Calculated properties

vanadium molybdenum silicide VMoSi in Pnma, orthorhombic | PET-OMat-S (machine-learned potential) | V/N 14 Å3/atom
AuCu5 intermetallic in P-62m, hexagonal | BLYP | V/N 14 Å3/atom
laitakarite (Bi4Se3), (10-10) in-plane biaxial strain of +2% | CHGNet 0.3.0+D3(BJ) (machine-learned potential) | V/N 29 Å3/atom; vs experiment: unstrained Bi4Se3 (R-3m): volume 30.08 Å³/atom (diffraction)
potassium lanthanum tin oxide KLaSn2O6 in P4/mmm, tetragonal, ε_[100] = -1.2%, uniaxial | r2SCAN | V/N 13 Å3/atom
CaIrO3-type Ga2O3 in Cmcm | SevenNet-0 (machine-learned potential) | V/N 10 Å3/atom; vs experiment: Ga2O3 (C2/m): volume 10.44 Å³/atom (273 K, diffraction)
strontium aluminum niobium oxide Sr2AlNbO6 in P4/mmm, tetragonal, ordered P4/mmm structure with 67% unlike-atom pairs | PBEsol | V/N 12 Å3/atom
B2 PdIn, (110) in-plane biaxial strain of +3.6% | SCAN | V/N 18 Å3/atom
hafnium silicide Hf7Si in I4/mmm, tetragonal | r2SCAN | V/N 21 Å3/atom
HfZrPt12In2 in I4/mmm, +1.5% biaxial strain in the (110) plane | HSE12s | V/N 16 Å3/atom
TaCoNiAl intermetallic in F-43m, cubic | BLYP | V/N 14 Å3/atom
Hg2Zn2STe3 in R3m, rhombohedral | PET-OMAD-S (machine-learned potential) | V/N 29 Å3/atom
tungsten molybdenum chromium nitride W2Mo2CrN5 in P3m1, trigonal, ε_[0001] = +0.75%, uniaxial | PBEsol | V/N 10 Å3/atom
MnInAl2 in I4/mmm | r2SCAN-L | V/N 16 Å3/atom
NaAlSe2 in P-3m1 | PBEsol+D3(BJ) | V/N 20 Å3/atom; vs experiment: NaAlSe2 (C2/c): volume 24.88 Å³/atom (diffraction)
Sn3Ge5Si6 in Cm, monoclinic | PBEsol | V/N 23 Å3/atom
Pt7AuSn intermetallic in Imm2, orthorhombic | SCAN+rVV10 | V/N 15 Å3/atom
copper tin chloride CuSnCl3 in Pm, monoclinic | PBEsol | V/N 27 Å3/atom
BaPdCuGa intermetallic in R3m, rhombohedral | r2SCAN | V/N 23 Å3/atom
YCoFeGe2 in I-4m2 | r2SCAN | V/N 16 Å3/atom
Ru2AgCu3 in Amm2, +3% uniaxial strain along [001] | r2SCAN+SOC | V/N 14 Å3/atom
CFN in I4mm, tetragonal | r2SCAN+D3(BJ) (remark: doubtful) | V/N 16 Å3/atom
wurtzite-kesterite Ag2ZnSiS4, under an applied pressure of 6 GPa | r2SCAN | V/N 19 Å3/atom
S in P3221, trigonal, under an applied pressure of 1.5 GPa | rev-vdW-DF2 | V/N 21 Å3/atom; vs experiment: S (Fddd) at ambient pressure: volume 25.78 Å³/atom (diffraction)
C28H30O2S2 in P-1, triclinic | PET-MAD-S 1.6+D3(BJ) (machine-learned potential) | V/N 9 Å3/atom; vs experiment: volume 9.95 Å³/atom (293 K, diffraction)